First-principles data

According to SCAN, CdMgAsCl (P-6m2) has a calculated E_g^dir of 0.173 eV.

At the HSE06@PBE level, mercury zinc sulfide (HgZnS2) (P3m1) (+1.6% uniaxial strain along [0001]) shows a calculated E_g^dir of 1.220 eV.

According to PBEsol, barium zirconium lead oxide (Ba2ZrPbO6) (I4/m) has a calculated E_g^dir of 2.215 eV.

According to PBEsol, a 2D form of SnGeTe2 has a calculated E_g^dir of 0.763 eV.

At the GW (G0W0 from PBE) level, cubic strontium titanium trioxide (+1% uniaxial strain along [111]) shows a calculated E_g^dir of 3.693 eV. When unstrained SrTiO3 (cubic perovskite, Pm-3m) is measured, the smallest direct gap is 3.75 eV (Γ-Γ).

According to PBE+rVV10L, a 2D form of CdGeI6 has a calculated E_g^dir of 0.456 eV.

According to vdW-DF-cx, m-zirconium(IV) oxide (-4.5% biaxial strain in the (001) plane) has a calculated E_g^dir of 4.014 eV. In experiments on unstrained ZrO2 (monoclinic, P21/c), the smallest direct gap is 5.3 eV (electron energy loss spectroscopy).

According to HSE06@PBE, Hf3SiO8 (Immm) (-2.25% biaxial strain in the (100) plane) has a calculated E_g^dir of 4.652 eV.

According to HSE06, gallium aluminum nitride (Ga2AlN3) (P3m1) (P3m1 order with 33% unlike pairs) has a calculated E_g^dir of 3.762 eV. Experiment gives Ga2AlN3 (alloy, P63mc) a band gap of 4.09 eV (film, photoluminescence peak).

At the HSE06@PBE level, aluminum orthotantalate (C2/m) (-1.5% uniaxial strain along [010]) shows a calculated E_g^dir of 6.293 eV.

At the PBEsol level, zirconium orthogermanate (Pmn2_1) (on the lattice of TiGeO4) shows a calculated E_g^dir of 2.751 eV.

According to HSE06@PBE, Mg3Zn5O8 (Pm) (+2% uniaxial strain along [001]) has a calculated E_g^dir of 3.354 eV.

At the HSE06@PBE level, Ga8As7P (P3m1) (-2.4% biaxial strain in the (0001) plane) shows a calculated E_g^dir of 1.513 eV.

At the AM05 level, Sb2SiO5 (Cmc21) shows a calculated E_g^dir of 2.386 eV.

At the PBE level, W2S3Se (P3m1) (+1% biaxial strain in the (0001) plane) shows a calculated E_g^dir of 1.319 eV.

According to HSE06@PBE, indium gallium phosphide (InGa2P3) (P3m1) (-3% uniaxial strain along [0001], other dimensions held) has a calculated E_g^dir of 1.827 eV.

According to r²SCAN+rVV10, rocksalt boron nitride has a calculated E_g^dir of 6.539 eV. Experiment gives BN (hexagonal (h-BN), P63/mmc) a smallest direct gap of 6.45 eV (film, doped, 300 K, photocurrent excitation spectroscopy).

According to HSE06@PBE, Al2PAs (P3m1) (+3.6% biaxial strain in the (0001) plane) has a calculated E_g^dir of 1.934 eV.

According to PBE, Cd6S3SeTe2 (P3m1) (+3% biaxial strain in the (0001) plane) has a calculated E_g^dir of 0.147 eV.

At the HSE06@PBE level, monoclinic hafnium(IV) oxide (P2_1/c) (+1% biaxial strain in the (010) plane, other dimensions held) shows a calculated E_g^dir of 5.937 eV. In the lab, unstrained HfO2 (monoclinic, P21/c) shows a smallest direct gap of 5.61 eV (powder, 300 K, diffuse reflectance).

According to HSE06, a sheet of Hf2TiS3Se3 has a calculated E_g^dir of 1.580 eV.

According to PBE, magnesium cadmium zinc oxide (Mg3CdZn2O6) (P3m1) (+2% biaxial strain in the (0001) plane) has a calculated E_g^dir of 0.883 eV.

According to r2SCAN, lanthanum lutetium yttrium oxide (LaLuY2O6) (Pm) has a calculated E_g^dir of 4.515 eV.

According to revPBE, hafnium zirconium tin selenide (HfZrSnSe6) (P3m1) (+2% biaxial strain in the (0001) plane) has a calculated E_g^dir of 0.971 eV.

According to PBEsol, silver gold sulfide (AgAuS) (Fddd) (+2.4% biaxial strain in the (001) plane, other dimensions held) has a calculated E_g^dir of 1.013 eV.

At the r2SCAN level, titanium orthosilicate (P2_1/c) shows a calculated E_g^dir of 1.869 eV.

At the LDA level, lead zirconate titanate 50/50 (Pmm2) (+1% biaxial strain in the (001) plane, other dimensions held) shows a calculated E_g^dir of 2.272 eV.

According to PBE0@PBE, molybdenum tungsten oxide (MoWO6) (P4mm) has a calculated E_g^dir of 2.374 eV.

At the GW (G0W0 from PBE) level, GaB2N2P (P3m1) (at 5 GPa) shows a calculated E_g^dir of 2.527 eV.

According to HSE06, lead zinc telluride (PbZnTe2) (P-4m2) has a calculated E_g^dir of 1.782 eV.

At the PBEsol level, LiAgSb2F12 (R-3m) (at 2.5 GPa) shows a calculated E_g^dir of 1.671 eV.

At the HSE06@PBE level, strontium yttrium indium selenide (Sr2YInSe5) (Cmc2_1) (on the lattice of Ba2YInSe5) shows a calculated E_g^dir of 2.035 eV.